{"formula": "tetragonal CuAg3Cl4", "sg": "I-42m", "case": "(100)-plane biaxial strain: +2.4%", "xc": "r2SCAN+rVV10", "volume [Å³ per atom]": 24.0}
{"formula": "orthorhombic Mo4TiNb", "sg": "Cmm2", "xc": "DFT-PBEsol", "volume [Å³ per atom]": 15.7}
{"formula": "Ba4Ge2SeS7", "sg": "P1", "xc": "PET-OMat-S (machine-learned potential)", "volume [Å³ per atom]": 29.5}
{"formula": "LaTaAsO", "sg": "P4/nmm", "xc": "DFT-PBEsol", "volume [Å³ per atom]": 18.8}
{"formula": "monoclinic rubidium hydrogen sulfide (RbHS)", "sg": "P21/m", "case": "(010)-plane biaxial strain: +0.75%", "xc": "DFT-PBEsol", "volume [Å³ per atom]": 25.7}
{"formula": "Pb2AlTaO6", "sg": "Fm-3m", "case": "-3% biaxial strain in the (001) plane", "xc": "DFT (LDA)", "volume [Å³ per atom]": 11.3}
{"formula": "monoclinic Zn2HgCdTe4", "sg": "Cm", "case": "ε_[100] = +2%, uniaxial", "xc": "DFT (LDA)", "volume [Å³ per atom]": 30.6}
{"formula": "orthorhombic Al3Ga2P4As", "sg": "Imm2", "case": "P = 2 GPa", "xc": "DFT-PBEsol", "volume [Å³ per atom]": 20.3}
{"formula": "trigonal Nb3K2CsO9", "sg": "P3m1", "xc": "PET-OMat-S (machine-learned potential)", "volume [Å³ per atom]": 14.4}
{"formula": "monoclinic InAlSi2O7", "sg": "C2", "xc": "PET-OMAD-S (machine-learned potential)", "volume [Å³ per atom]": 10.7}
{"formula": "orthorhombic CN", "sg": "Pnnm", "case": "(010)-plane biaxial strain: -4.5%", "xc": "DFT-PBEsol", "volume [Å³ per atom]": 5.8}
{"formula": "1T-hafnium diselenide", "sg": "P-3m1", "xc": "r2SCAN+D3(BJ)", "volume [Å³ per atom]": 25.1}
{"formula": "La2PSb", "sg": "P4/mmm", "xc": "hybrid DFT (HSE06)", "volume [Å³ per atom]": 31.4}
{"formula": "cubic RhW3", "sg": "Fm-3m", "xc": "HISS", "volume [Å³ per atom]": 15.3}
{"formula": "cubic Al4NbLu", "sg": "F-43m", "xc": "B3PW91", "volume [Å³ per atom]": 17.3}
{"formula": "monoclinic indium oxyfluoride (InOF)", "sg": "P21/c", "xc": "PET-OMat-S (machine-learned potential)", "remark": "doubtful", "volume [Å³ per atom]": 13.2, "experiment": "InOF (Fddd): volume = 12.48 Å³/atom (diffraction)"}